Simulation summary

Calculations on thortveitite-type cobalt(II) pyroarsenate with r²SCAN yield a total magnetic moment per atom of 0.55 μB per atom. Calculations on rhombohedral Pt₂Ni₃ [No. 166] with HISS yield a total magnetic moment per atom of 0.81 μB per atom. Calculations on cubic MnSn [No. 198] with HISS yield a total magnetic moment per atom of 2.07 μB per atom. With PBEsol+SOC, we obtain for cubic ZrIrCoAl [No. 216] ((001) plane strained biaxially by +1.2%) a total magnetic moment per atom of 0.25 μB per atom. Calculations on cubic Eu₂FeH₆ [No. 225] ((001) plane strained biaxially by +0.5%) with HSE yield a total magnetic moment per atom of 1.56 μB per atom. With MVS, we obtain for rhombohedral KFe₂IO₆ [No. 146] a total magnetic moment per atom of 0.00 μB per atom. With r2SCAN-L, we obtain for β-NiMn a total magnetic moment per atom of 2.25 μB per atom. Calculations on rhombohedral NiCrF₆ [No. 148] with r2SCAN+rVV10 yield a total magnetic moment per atom of 0.00 μB per atom. Calculations on tetragonal Fe₂CuAl₃ [No. 123] (under uniaxial strain of -0.75% in the [110] direction) with TM yield a total magnetic moment per atom of 0.03 μB per atom. With rVV10+SOC, we obtain for tetragonal MnPbSeTe [No. 99] (remark: not the ground state) a total magnetic moment per atom of 1.24 μB per atom. With r2SCAN+rVV10, we obtain for trigonal NbReSSe₃ [No. 156] (remark: doubtful: the cells may be in different spin or electronic states, so their differences needn't come from the stated change) a total magnetic moment per atom of 0.01 μB per atom. With GGA-PBEsol, we obtain for rhombohedral Rb₂FeRuO₆ [No. 160] a total magnetic moment per atom of 0.13 μB per atom. Calculations on orthorhombic FePt₃B₂ [No. 42] with optB88-vdW yield a total magnetic moment per atom of 0.44 μB per atom. With PBEsol+SOC, we obtain for orthorhombic Hf₂ZrVN₄ [No. 47] a total magnetic moment per atom of 0.16 μB per atom. With r²SCAN, we obtain for tetragonal V₂MnIr₂Ru [No. 107] (remark: doubtful: it relaxed to a cell whose proportions differ from the given one's by over 8%) a total magnetic moment per atom of 1.09 μB per atom. Calculations on rhombohedral Hf₂Mn₃Ir [No. 166] ((112̄0) plane strained biaxially by -3%) with optPBE-vdW (remark: not the ground state) yield a total magnetic moment per atom of 0.69 μB per atom. Calculations on orthorhombic Cs₂VI₃F [No. 71] with LDA+U yield a total magnetic moment per atom of 0.43 μB per atom. With HISS, we obtain for orthorhombic Au₂MnZrSe₄ [No. 42] a total magnetic moment per atom of 0.00 μB per atom. Calculations on tetragonal Ba₂CrTaSO₅ [No. 107] with OFR2 (remark: not the ground state) yield a total magnetic moment per atom of 0.30 μB per atom. With r2SCAN+D3(BJ), we obtain for SrMnAs [P4/nmm] (remark: not the ground state; doubtful: it relaxed to a cell whose proportions differ from the given one's by over 8%) a total magnetic moment per atom of 1.32 μB per atom. With r²SCAN, we obtain for orthorhombic MnIrPtAu [No. 47] a total magnetic moment per atom of 0.00 μB per atom. With GGA-PBEsol, we obtain for corundum V2O3 [R-3c] (-2% biaxial strain in the (10-10) plane) a total magnetic moment per atom of 0.43 μB per atom. With DFT-LDA, we obtain for Rb4RuO4 [C2/m] a total magnetic moment per atom of 0.22 μB per atom. Calculations on trigonal V₃Ge₂Sn [No. 156] with mBEEF (remark: doubtful) yield a total magnetic moment per atom of 0.58 μB per atom. With OFR2, we obtain for MnCu [P4/mmm] a total magnetic moment per atom of 0.00 μB per atom. With LAK, we obtain for orthorhombic Li₃IrO₄ [No. 65] (remark: not the ground state) a total magnetic moment per atom of 0.25 μB per atom. With rev-vdW-DF2, we obtain for monoclinic CoMo₃ [No. 12] a total magnetic moment per atom of 0.34 μB per atom. Calculations on tetragonal NiRhCo₈ [No. 83] with PBEsol+SOC yield a total magnetic moment per atom of 1.49 μB per atom. Calculations on monoclinic Fe₉Ge [No. 12] (at 5 GPa) with HSE yield a total magnetic moment per atom of 2.52 μB per atom. With r²SCAN, we obtain for ZrFe4Au [F-43m] (-1.5% biaxial strain in the (001) plane) a total magnetic moment per atom of 1.53 μB per atom. Calculations on cubic Mn₂CoIn [No. 216] with PBEsol+SOC (remark: not the ground state) yield a total magnetic moment per atom of 1.98 μB per atom. When it is measured, the saturation moment per atom is 0.475 μB (polycrystal, 5 K, SQUID). Calculations on cubic MnRh₂Ga [No. 225] (+1.5% strain along the [001] axis, no transverse cell relaxation) with LDA+SOC yield a total magnetic moment per atom of 1.02 μB per atom.